Simulation summary

When In (I4/mmm) (at 1 GPa) is calculated with PET-OMat-S (machine-learned potential), the volume is 26.8 Å³/atom. Measurements on In (I4/mmm) at ambient pressure find a volume of 25.49 Å³/atom (diffraction). We ran PW91 on B1 SrTe and found that its volume is 37.9 Å³/atom. We ran PET-OMat-S (machine-learned potential) on Ru2Al3 (I4/mmm) and found that its volume is 13.8 Å³/atom. We ran r2SCAN on YNi2B2C (I4/mmm) and found that its volume is 10.7 Å³/atom. We ran PET-OMAD-S (machine-learned potential) on wurtzite BP (P63mc) and found that its volume is 11.6 Å³/atom. In the lab, BP (F-43m) shows a volume of 11.77 Å³/atom (diffraction). When WNb2 (P-3m1) is calculated with LDA, the volume is 16.5 Å³/atom. We ran r2SCAN on ordered Sn0.5Ge0.5 (P6_3mc) and found that its volume is 28.7 Å³/atom. When face-centered cubic Pd (-1.2% uniaxial strain along [001]) is calculated with r2SCAN, the volume is 14.9 Å³/atom. Experimentally, unstrained Pd (Fm-3m) has a volume of 14.75 Å³/atom (diffraction). When MoVC2 (P-3m1) is calculated with r2SCAN, the volume is 9.9 Å³/atom. We ran MACE-MPA-0 (machine-learned potential) on cristobalite-type BPO4 (I-4) and found that its volume is 11.1 Å³/atom. Experimentally, it has a volume of 10.38 Å³/atom (diffraction). When CsAu2 (P6/mmm) is calculated with r2SCAN, the volume is 33.2 Å³/atom. We ran PET-OMAD-S (machine-learned potential) on rock-salt LaP (Fm-3m) (at 8 GPa) and found that its volume is 24.5 Å³/atom. Experiment gives LaP (Fm-3m) at ambient pressure a volume of 27.18 Å³/atom (diffraction).